Simulation summary

rock-salt SnS (space group Fm-3m, #225) was studied in DFT (PBEsol), where its unit-cell parameter a equals 5.731 Å, its density equals 5.320 g cm⁻³, its average nearest-neighbor distance ⟨d_NN⟩ equals 2.866 Å, its distance from sulfur to the closest atom in its first coordination shell equals 2.866 Å and its maximum distance from S to its first-shell neighbors equals 2.866 Å. Experiment gives it a = 5.8 Å (diffraction). Experiment gives SnS (Pnma) a density of 5.08 g/cm³ (288 to 298 K).
In4GaP2As3 (space group Imm2, #44) (ε_biax = +1% in the (100) plane) was studied in DFT (PBE), where its unit-cell parameter a equals 4.223 Å, its b lattice parameter equals 4.292 Å, its cell length c equals 30.37 Å, its density equals 4.921 g cm⁻³, its average nearest-neighbor distance ⟨d_NN⟩ equals 2.593 Å and its distance from indium to the closest atom in its first coordination shell equals 2.594 Å.
ZrGe2 (space group Cmcm, #63) was studied in DFT (PBEsol), where its unit-cell parameter a equals 3.792 Å, its b lattice parameter equals 14.88 Å, its cell length c equals 3.771 Å, its density equals 7.385 g cm⁻³, its average nearest-neighbor distance ⟨d_NN⟩ equals 2.675 Å and its distance from zirconium to the closest atom in its first coordination shell equals 2.754 Å. As measured, ZrGe2 (Cmcm) has a = 3.789, b = 14.975, c = 3.761 Å (diffraction, on the paper's own axes).
Within DFT (PBE), NbAl5 (space group P6_322, #182) is found to have a unit-cell parameter a of 5.007 Å, a cell length c of 9.050 Å, a density of 3.850 g cm⁻³ and an average nearest-neighbor distance ⟨d_NN⟩ of 2.810 Å.
Within DFT (PBEsol), Mn3InC (space group Pm-3m, #221) (FM ordering) is found to have a unit-cell parameter a of 3.860 Å, a density of 8.421 g cm⁻³ and an average nearest-neighbor distance ⟨d_NN⟩ of 2.090 Å. Experimentally, Mn3InC (Pm-3m) has a = 3.997 Å (room-temperature powder XRD).
Within DFT (PBE), Ta4NbC5 (space group I4/mmm, #139) (under an applied pressure of 4 GPa) is found to have a unit-cell parameter a of 3.153 Å, a cell length c of 22.29 Å, a density of 13.14 g cm⁻³, an average nearest-neighbor distance ⟨d_NN⟩ of 2.222 Å, a distance from niobium to the closest atom in its first coordination shell of 2.229 Å and a maximum distance from Nb to its first-shell neighbors of 2.239 Å.
InGa3Se2S2 (space group P3m1, #156) (under an applied pressure of 3 GPa) was studied in PBE+D3(BJ), where its unit-cell parameter a equals 3.689 Å, its cell length c equals 15.30 Å, its density equals 5.030 g cm⁻³, its average nearest-neighbor distance ⟨d_NN⟩ equals 2.435 Å, its distance from selenium to the closest atom in its first coordination shell equals 2.445 Å and its maximum distance from Se to its first-shell neighbors equals 2.448 Å.
SbVS4 (space group P-6m2) (spins ferromagnetic) was studied in PBE+D3(BJ), where its unit-cell parameter a equals 3.346 Å, its cell length c equals 11.93 Å, its density equals 4.319 g cm⁻³ and its average nearest-neighbor distance ⟨d_NN⟩ equals 2.507 Å.
Within PBE+D3(BJ), ZrPCl (space group P3m1) (+2.4% biaxial strain in the (0001) plane) is found to have a unit-cell parameter a of 3.744 Å, a cell length c of 5.834 Å, a density of 3.697 g cm⁻³, an average nearest-neighbor distance ⟨d_NN⟩ of 2.589 Å, a distance from chlorine to the closest atom in its first coordination shell of 2.733 Å and a maximum distance from Cl to its first-shell neighbors of 2.733 Å.
Al2B2N3P (space group Pmm2) (at 1 GPa) was studied in rev-vdW-DF2, where its unit-cell parameter a equals 3.003 Å, its b lattice parameter equals 6.078 Å, its cell length c equals 5.343 Å, its density equals 2.530 g cm⁻³, its average nearest-neighbor distance ⟨d_NN⟩ equals 1.605 Å and its distance from aluminum to the closest atom in its first coordination shell equals 1.720 Å.
PdNiGe (space group P3m1, #156) (ε_biax = +0.8% in the (0001) plane) was studied in DFT (PBE), where its unit-cell parameter a equals 4.100 Å, its cell length c equals 5.852 Å, its density equals 9.267 g cm⁻³, its average nearest-neighbor distance ⟨d_NN⟩ equals 2.441 Å, its distance from palladium to the closest atom in its first coordination shell equals 2.443 Å and its maximum distance from Pd to its first-shell neighbors equals 3.185 Å. As measured, unstrained PdNiGe (PbFCl type, P4/nmm) has a density of 9.74 g/cm³ (X-ray density, X-ray diffraction).
Within PBE+U, CsRb2Fe2F7 (space group I4/mmm, #139) is found to have a unit-cell parameter a of 4.352 Å and a cell length c of 22.17 Å.
PbS2O5 (space group P2_1/c, #14) was studied in DFT (PBEsol), where its unit-cell parameter a equals 4.476 Å, its b lattice parameter equals 9.257 Å, its cell length c equals 11.98 Å, its density equals 4.968 g cm⁻³, its average nearest-neighbor distance ⟨d_NN⟩ equals 1.656 Å and its lattice angle β of the conventional cell equals 108.9 degrees.
Within DFT (r2SCAN), PtPdSi2 (space group Pmc2_1, #26) is found to have a unit-cell parameter a of 3.534 Å, a b lattice parameter of 6.044 Å, a cell length c of 5.601 Å, a density of 9.929 g cm⁻³, an average nearest-neighbor distance ⟨d_NN⟩ of 2.429 Å and a distance from palladium to the closest atom in its first coordination shell of 2.446 Å.
YFeO3 (space group P6_3/mmc, #194) (ε_biax = +1.5% in the (0001) plane) was studied in DFT (r2SCAN) (remark: not the ground state), where its unit-cell parameter a equals 3.598 Å, its cell length c equals 11.41 Å, its density equals 5.005 g cm⁻³, its average nearest-neighbor distance ⟨d_NN⟩ equals 2.013 Å, its distance from yttrium to the closest atom in its first coordination shell equals 2.285 Å and its maximum distance from Y to its first-shell neighbors equals 2.285 Å. Experimentally, unstrained YFeO3 (P63/mmc) has a = 3.51, c = 11.759 Å (Rietveld refinement of powder diffraction). Experimentally, unstrained YFeO3 (perovskite, Pnma) has a density of 5.667 g/cm³ (from unit-cell volume).
KCd4P3 (space group R-3m, #166) (ε_biax = -3% in the (0001) plane) was studied in DFT (PBEsol), where its unit-cell parameter a equals 4.199 Å, its cell length c equals 35.91 Å, its density equals 5.287 g cm⁻³, its average nearest-neighbor distance ⟨d_NN⟩ equals 2.639 Å, its distance from cadmium to the closest atom in its first coordination shell equals 2.487 Å and its maximum distance from Cd to its first-shell neighbors equals 2.692 Å. Measurements on unstrained KCd4P3 (R-3m) find a = 4.353, c = 35.381 Å (200 K, diffraction).
Within DFT (r2SCAN), Ni4B3 (space group Pnma, #62) (ε_biax = -3% in the (001) plane) is found to have a unit-cell parameter a of 11.49 Å, a b lattice parameter of 2.890 Å, a cell length c of 6.722 Å, a density of 7.952 g cm⁻³, an average nearest-neighbor distance ⟨d_NN⟩ of 1.965 Å and a distance from nickel to the closest atom in its first coordination shell of 1.957 Å. Experimentally, Ni4B3 (Pnma) has a = 11.954, b = 2.982, c = 6.568 Å (diffraction, on the paper's own axes). Experimentally, unstrained Ni4B3 (o-Ni4B3, orthorhombic, Pnma) has a density of 7.55 g/cm³.
La2CoO4 (space group I4/mmm) was studied in DFT (PBEsol), where its unit-cell parameter a equals 3.767 Å, its cell length c equals 12.66 Å, its density equals 7.407 g cm⁻³, its average nearest-neighbor distance ⟨d_NN⟩ equals 2.121 Å and its min. NN distance for Co equals 1.883 Å.
Within DFT (PBEsol), In2GaP3 (space group Imm2, #44) (uniaxial [010] strain of +0.8%) is found to have a unit-cell parameter a of 4.042 Å, a b lattice parameter of 12.24 Å, a cell length c of 5.720 Å, a density of 4.602 g cm⁻³, an average nearest-neighbor distance ⟨d_NN⟩ of 2.423 Å and a distance from indium to the closest atom in its first coordination shell of 2.529 Å.
Within DFT (PBEsol), Ge3NbSe8 (space group Pm-3m, #221) (under an applied pressure of 4.5 GPa) is found to have a unit-cell parameter a of 6.288 Å, a density of 6.294 g cm⁻³, an average nearest-neighbor distance ⟨d_NN⟩ of 2.673 Å and an average distance from the Ge site to its 8 nearest neighbors of 2.749 Å.
Within PBE+U, SrVF7 (space group P2_1/m, #11) is found to have a unit-cell parameter a of 4.882 Å, a b lattice parameter of 7.232 Å, a cell length c of 6.694 Å and a lattice angle β of the conventional cell of 95.30 degrees.
Within rev-vdW-DF2, Ge4SSe2Te (space group Pm) (+1% biaxial strain in the (001) plane) is found to have a unit-cell parameter a of 4.508 Å, a b lattice parameter of 3.959 Å, a cell length c of 11.05 Å, a density of 5.122 g cm⁻³, an average nearest-neighbor distance ⟨d_NN⟩ of 2.558 Å and a distance from germanium to the closest atom in its first coordination shell of 2.407 Å.
CoNiCu (space group I4mm) was studied in DFT (PBEsol), where its unit-cell parameter a equals 2.464 Å, its cell length c equals 10.58 Å, its density equals 9.366 g cm⁻³, its average nearest-neighbor distance ⟨d_NN⟩ equals 2.427 Å, its distance from cobalt to the closest atom in its first coordination shell equals 2.408 Å and its maximum distance from Co to its first-shell neighbors equals 2.519 Å.
Within DFT (PBEsol), trigonal Te (space group P3221) (-0.8% uniaxial strain along [11-20]) is found to have a unit-cell parameter a of 4.294 Å, a cell length c of 5.965 Å, a density of 6.708 g cm⁻³, an average nearest-neighbor distance ⟨d_NN⟩ of 2.904 Å, a distance from tellurium to the closest atom in its first coordination shell of 2.903 Å and a maximum distance from Te to its first-shell neighbors of 2.906 Å. Measurements on unstrained Te (A8 (Se type), hexagonal, P3121) find a = 4.457, c = 5.927 Å (298 K). Measurements on unstrained Te (hexagonal (trigonal symmetry), P3121) find a density of 6.24 g/cm³ (298 K).